DFT results

Ru₂AlCu (R-3m) by PET-OMat-S (machine-learned potential) => V/N 13.6 Å^3/atom
PtSiGe (Pmn2₁) by MACE-MPA-0 (machine-learned potential) => Debye temperature derived from elastic moduli 285.9 K
K2NiF4-type Ca2SiO4 (I4/mmm), +0.8% uniaxial strain along [110] by PBEsol => E(ε) − E(0) 0.597 meV/atom, uniaxial stress (+ tensile, − compressive) 2.255 GPa
In₃GaAsBi₃ (R3m) by PBEsol => V/N 33.8 Å^3/atom
SnGe₂SiO₈ (Cmmm) by mBJ => theoretical bandgap 3.75 eV
Sc2NbVO7 (Cm) by PET-OMat-S (machine-learned potential) => V/N 14.1 Å^3/atom
TaW3Mo2 (Cmm2) by r2SCAN => λ_e-ph 0.260, electron mean free path λ (300 K) 16.86 nm
Pb₄GeSn₃ (Amm2), biaxial ε_∥ = -2.4%, (010) plane by r2SCAN => unit cell dimension a 4.589 Å, b lattice parameter 9.504 Å, cell parameter along the c axis 13.13 Å, mass density 7.290 g/cm³, mean NN distance 2.798 Å, shortest bond length from Pb to its first coordination sphere 2.772 Å
GaAl₃As₂Sb₂ (P-4m2) by LDA => CBM effective mass 0.06 m_e
MgCdZnS₃ (R3m), uniaxially strained by -2% along [11-20] by SevenNet-0 (machine-learned potential) => E(ε) − E(0) 1.671 meV/atom, uniaxial stress (+ tensile, − compressive) -1.155 GPa
GaNbO₄ (gallium niobate) (I-4), lattice fixed to that of GaVO₄ by HSE06 => theoretical smallest valence-to-conduction band gap at the same k-point 6.609 eV
alpha-quartz SiO2 (P3221) by N12-SX => theoretical smallest valence-to-conduction band gap at the same k-point 8.383 eV; vs expt.: SiO2 (P42/mnm): optical gap 8.75 eV (single crystal, 290 K, optical absorption threshold)
CdZn3Se4 (R3m), -1.2% biaxial strain in the (11-20) plane by DD-RSH-CAM => theoretical bandgap 2.16 eV; vs expt.: CdZn3Se4 (alloy, F-43m): band gap 2.46 eV (film, 15 K, photoluminescence)
RhAl₂In (I-4m2) by r2SCAN => electronic density of states near the Fermi level (within about 0.2 eV) 0.530 states/eV per atom, average v_F 4.011 10⁵ m/s, unscreened plasma energy averaged over polarisation directions 4.727 eV, basal-plane Drude plasma energy ħω_p 5.012 eV, c-axis unscreened plasma energy 4.098 eV, product of resistivity and electron mean free path, averaged over directions 12.91 10⁻¹⁶ Ω m²
tetragonal tungsten trioxide (P4/ncc), biaxial ε_∥ = -1%, (001) plane by HSE06 => V/N 13.5 Å^3/atom; vs expt.: unstrained WO3 (P4/ncc): volume 13.74 Å³/atom (diffraction)
SrMgHfPt2 (I-4m2) by PBEsol => ΔH_f -0.77 eV atom⁻¹
BaBeSiO₄ (Cm) by HSE06 => theoretical bandgap 6.33 eV
Ta3VW4 (Cmmm) by HSE06 (remark: doubtful: it includes the strain energy of another functional's geometry) => ΔH_f -0.05 eV atom⁻¹
CsRb₂KH₄ (P4/mmm), biaxial ε_∥ = -4.5%, (001) plane by PBEsol+D3(BJ) => theoretical smallest valence-to-conduction band gap at the same k-point 1.699 eV
Cs₅K₃S₂Se₂ (Cm), uniaxial ε_[100] = +2.4%, ε_⊥ = 0 by r2SCAN => theoretical bandgap 2.23 eV
Ni₂AuGa (Fm-3m) by r2SCAN => V/N 13.0 Å^3/atom
Fe₂CoGe (P4/mmm) by PBEsol => V/N 11.3 Å^3/atom
ZnZrF6 (R-3), +1.6% uniaxial strain along [0001], other dimensions held by PBEsol => minimum optical phonon frequency ω_min at the Γ point (imaginary modes negative) 30.02 1/cm, average electronic part of the relative permittivity 2.223, polarization-averaged long-wavelength refractive index 1.491, birefringence (n_e − n_o) 0.006
Mg₂AuAg (Fm-3m) by PBEsol => ΔH_f -0.45 eV atom⁻¹
rock-salt hafnium nitride by r²SCAN+SOC => V/N 11.6 Å^3/atom; vs expt.: volume 11.53 Å³/atom (diffraction)
MgCd₂S₃ (P-3m1), +4.5% (0001) biaxial strain, out-of-plane dimension fixed by PBEsol (remark: without LO-TO splitting) => maximum zone-center phonon frequency (no LO-TO splitting) 277 1/cm
GeAsSe (Pnna), +1.5% biaxial strain in the (001) plane by rVV10 (remark: without LO-TO splitting) => maximum zone-center phonon frequency (no LO-TO splitting) 288 1/cm
HfAu4Zn (P-1) by optPBE-vdW => electronic density of states near the Fermi level (within about 0.4 eV) 0.334 states/eV per atom
Cs₂Mg₂PAs (P4mm) by LAK => ΔH_f -0.74 eV atom⁻¹
Cd₂Pb₂SeTe₃ (P3m1) by WC => theoretical smallest valence-to-conduction band gap at the same k-point 1.243 eV
VW2 (P-3m1) by PBEsol => stiffness matrix element C13 214.2 GPa, stiffness matrix element C33 437.7 GPa, stiffness matrix element C44 128.6 GPa, unscreened plasma energy averaged over polarisation directions 6.877 eV, basal-plane Drude plasma energy ħω_p 6.686 eV, c-axis unscreened plasma energy 7.242 eV
Y₃Sc₂InN₆ (P2/m) by HSE06 => Sc–neighbour distance averaged over the 6 closest atoms 2.333 Å, Y–neighbour distance averaged over the 6 closest atoms 2.365 Å